Computed values

AlFe4Si3 [P4/mmm, #123], (100) plane strained biaxially by -1.6%
functional: r²SCAN
atomic volume: 10.2 Å^3/atom

Hf3Te2 [I4/mmm, #139], (001) plane strained biaxially by +1.2%
functional: r²SCAN+D3(BJ)
atomic volume: 25.0 Å^3/atom

Al8Ru2Ni3Rh3 [P4/mmm, #123], (001) plane strained biaxially by +0.5%
functional: HISS
atomic volume: 12.5 Å^3/atom

Cu4Pt3 [R3m, #160], (10-10) plane strained biaxially by +1.5%
functional: PBEsol
atomic volume: 13.4 Å^3/atom

C10H6Tl2F4N4 [C2/m, #12], 4 GPa
functional: r²SCAN+D3(BJ)
atomic volume: 10.3 Å^3/atom

1T-WS2 [P-3m1]
functional: r²SCAN+rVV10
atomic volume: 18.1 Å^3/atom
lab value: WS2 (R3m): volume = 17.74 Å³/atom (diffraction)

EuGe2-type barium disilicide, (11-20) plane strained biaxially by -0.75%
functional: PET-OMat-S (machine-learned potential)
atomic volume: 25.5 Å^3/atom
lab value: unstrained BaSi2 (P-3m1): volume = 25.20 Å³/atom (diffraction)

BiIn2Te [P4/mmm, #123]
functional: r²SCAN
atomic volume: 30.4 Å^3/atom

Hg3Cd3Mg2Se2Te6 [P1, #1]
functional: r²SCAN
atomic volume: 33.4 Å^3/atom

TiCoPtAl [Pmma]
functional: r²SCAN
atomic volume: 13.7 Å^3/atom

SnIn2Zr5 [I4/mmm, #139]
functional: r²SCAN
atomic volume: 22.2 Å^3/atom

Zn5Hg2S5Se2 [R3m, #160], (0001) plane strained biaxially by +1.6%
functional: MACE-MPA-0 (machine-learned potential)
atomic volume: 23.6 Å^3/atom